Calculated properties

Sb2SSeTe in P21/m, No. 11, +1% (010) biaxial strain by HSE06+D3(BJ) -> computed electronic band gap 0.26 eV
YGaAl3N5 in Imm2, No. 44, +0.5% (100) biaxial strain by DFT-LDA -> computed electronic band gap 2.06 eV
SrS in P63/mmc, No. 194 by GLLB-SC -> computed electronic band gap 5.35 eV [expt.: SrS (face-centred cubic, Fm-3m): band gap = 4.3 eV]
LaYPd2 in Amm2, No. 38 by GGA-PBEsol -> computed electronic band gap 0.00 eV
LaPdMnGe2 in I-4m2, No. 119, +1% (110) biaxial strain by HSE -> computed electronic band gap 0.00 eV
NaAlHfPbO6 in R3, No. 146 by evGW0@PBEsol -> computed electronic band gap 3.38 eV
CdZn3S4 in Amm2 by evGW@r2SCAN -> computed electronic band gap 3.55 eV [expt.: Cd0.25Zn0.75S (alloy, P63mc): band gap = 3.2 eV (film, optical absorption)]
ZnHfF6 in R-3, No. 148 by HSE -> computed electronic band gap 8.68 eV
PtCu2In in I-4m2 by GGA-PBEsol -> computed electronic band gap 0.00 eV
BeZn3Te4 in P-43m by GGA-PBEsol -> computed electronic band gap 1.78 eV
MgTiRu2 in P4/mmm, No. 123, in the unit cell of MgVRu2 by optB88-vdW -> computed electronic band gap 0.00 eV
ZrCoCuZn in F-43m, No. 216 by PBEsol+DMFT -> computed electronic band gap 0.00 eV
ZnAl2Se4 in P-42m, No. 111, +1.5% strain along the [110] axis, no transverse cell relaxation by HISS -> computed electronic band gap 3.44 eV [expt.: unstrained ZnAl2Se4 (I-4): band gap = 3.52 eV (13 K, optical energy gap)]
ordered GaP0.5As0.25Sb0.25 in P3m1, No. 156 by HSE12 -> computed electronic band gap 0.52 eV
BaTaNbO6 in Cm, No. 8, +0.75% uniaxial strain parallel to [001] by DFT-LDA -> computed electronic band gap 3.43 eV
ordered SmAgZn0.5Hg0.5Ga2 in C222, No. 21 by PBEsol+SOC -> computed electronic band gap 0.00 eV